Calculated properties

Crystal & Symmetry & Case & Theory & Remark & Result & measured \\
\hline
Al$_4$Sr & I4/mmm, tetragonal & - & RPBE & - & density of states within about 0.2 eV of the Fermi level 0.249 states/eV per atom & - \\
Hf$_2$N$_5$Ti$_2$Zr & I4/mmm, tetragonal & -0.75% biaxial strain in the (001) plane & PBEsol & - & density of states within about 0.2 eV of the Fermi level 0.381 states/eV per atom; energy relative to the unstrained cell 2.730 meV/atom; mean in-plane stress, positive in tension -5.415 GPa & - \\
PtCu5 & Cmmm & +2% uniaxial strain along [001], other dimensions held & PBEsol & - & density of states within about 0.2 eV of the Fermi level 0.322 states/eV per atom; energy relative to the unstrained cell 3.271 meV/atom; uniaxial stress, positive in tension 4.419 GPa & - \\
KNb$_2$O$_6$Sc & Amm2, orthorhombic & - & PBE & - & density of states within about 0.2 eV of the Fermi level 0.334 states/eV per atom & - \\
CoAl3 & Pm-3m & +2.4% uniaxial strain along [111] & WC & - & density of states within about 0.2 eV of the Fermi level 0.382 states/eV per atom & - \\
GeHgIr$_4$Mn$_2$ & R-3m, rhombohedral & -3% biaxial strain in the (0001) plane & PBEsol & - & density of states within about 0.2 eV of the Fermi level 0.578 states/eV per atom; spin polarisation near the Fermi level 78.30 %; largest spin moment on one atom 3.343 μB & - \\
Ni$_2$PdPt & P2/m, monoclinic & on the lattice of CoPtNi2 & PBE & - & density of states within about 0.2 eV of the Fermi level 1.457 states/eV per atom; mean Fermi velocity 2.740 10⁵ m/s; spin polarisation near the Fermi level -66.79 %; largest spin moment on one atom 0.795 μB & - \\
CN$_3$V$_4$ & P3m1, trigonal & -2.25% uniaxial strain along [11-20], other dimensions held & LAK & - & density of states within about 0.2 eV of the Fermi level 0.585 states/eV per atom & - \\
CdSnTe3 & R3m & +4.5% uniaxial strain along [1-100] & PBE & - & density of states within about 0.2 eV of the Fermi level 0.588 states/eV per atom; energy relative to the unstrained cell 6.750 meV/atom; uniaxial stress, positive in tension 1.588 GPa & - \\
WMoGe2Si2 & P4mm & - & LDA & - & density of states within about 0.2 eV of the Fermi level 0.154 states/eV per atom & - \\
Zr2InB & P63/mmc & +4.5% shear strain between [11-20] and [1-100] & LDA & - & density of states within about 0.2 eV of the Fermi level 0.740 states/eV per atom; energy relative to the unstrained cell 7.165 meV/atom; shear stress 2.574 GPa & - \\
MoRu & P4/mmm & - & PBE & - & density of states within about 0.2 eV of the Fermi level 1.060 states/eV per atom; mean Fermi velocity 6.033 10⁵ m/s & - \\
CNNbZr & P4/mmm, tetragonal & -1% uniaxial strain along [001] & r²SCAN & - & density of states within about 0.2 eV of the Fermi level 0.355 states/eV per atom; mean Fermi velocity 8.068 10⁵ m/s; energy relative to the unstrained cell 2.549 meV/atom; uniaxial stress, positive in tension -6.741 GPa & - \\
AuB3O6 & C2 & on the lattice of LaB3O6 & PBEsol & - & density of states within about 0.2 eV of the Fermi level 0.419 states/eV per atom & - \\
MoS$_2$Se$_2$Ti & P3m1, trigonal & -1.5% uniaxial strain along [1-100] & r²SCAN & doubtful & density of states within about 0.2 eV of the Fermi level 0.171 states/eV per atom & - \\
Cu$_3$Ni$_3$Sn$_2$ & Pmm2, orthorhombic & - & PBEsol & - & density of states within about 0.2 eV of the Fermi level 0.551 states/eV per atom & - \\
N$_2$NbTi & P-6m2, hexagonal & +1% uniaxial strain along [0001] & LDA & - & density of states within about 0.2 eV of the Fermi level 0.445 states/eV per atom; mean Fermi velocity 3.718 10⁵ m/s & - \\
InLi$_2$Ni & F-43m, cubic & +1.2% biaxial strain in the (111) plane & r²SCAN & - & density of states within about 0.2 eV of the Fermi level 0.446 states/eV per atom; mean Fermi velocity 7.082 10⁵ m/s & - \\
BaCuPbO4 & I4mm & +1.5% biaxial strain in the (100) plane & LDA & - & density of states within about 0.2 eV of the Fermi level 0.419 states/eV per atom & - \\
rock-salt ZrN & Fm-3m & - & BLYP & - & density of states within about 0.2 eV of the Fermi level 0.357 states/eV per atom; mean Fermi velocity 9.655 10⁵ m/s; shear modulus (Hill average) 135.2 GPa; Young's modulus (Hill average) 339.1 GPa; elastic constant C11 468.2 GPa; elastic constant C12 111.1 GPa & shear modulus = 159 GPa (NaCl type), Young's modulus = 510 GPa (fcc), C11 = 471 GPa (295 K, neutron scattering), C12 = 88 GPa (rock salt) \\
RuMoCN & P3m1 & - & PBEsol & - & density of states within about 0.2 eV of the Fermi level 0.538 states/eV per atom & - \\
Co$_5$Pd & Cm, monoclinic & no spin & LDA & - & density of states within about 0.2 eV of the Fermi level 2.900 states/eV per atom & - \\
HfSi$_4$Ti$_2$Zr & Pm, monoclinic & +3% uniaxial strain along [001] & PBE & - & density of states within about 0.2 eV of the Fermi level 0.332 states/eV per atom; energy relative to the unstrained cell 7.027 meV/atom; uniaxial stress, positive in tension 4.553 GPa & - \\
rock-salt InN & Fm-3m & +1.5% uniaxial strain along [001], other dimensions held & PBEsol & - & density of states within about 0.2 eV of the Fermi level 0.039 states/eV per atom; energy relative to the unstrained cell 2.189 meV/atom; uniaxial stress, positive in tension 3.925 GPa & - \\